Simulation summary

compound  space group  method  atomic volume [Å^3/atom]  experiment
B2 ZrZn  -  r2SCAN+rVV10  18.2  volume 18.56 Å³/atom (diffraction)
Cs₂ZnF₄  I4/mmm, no. 139  r2SCAN meta-GGA  18.9  -
Mg3Zn4Ge4TeO18  P3  DFT (PBEsol)  10.1  -
zinc telluride (ZnTe)  -  HSE06+D3  27.6  volume 28.08 Å³/atom (diffraction)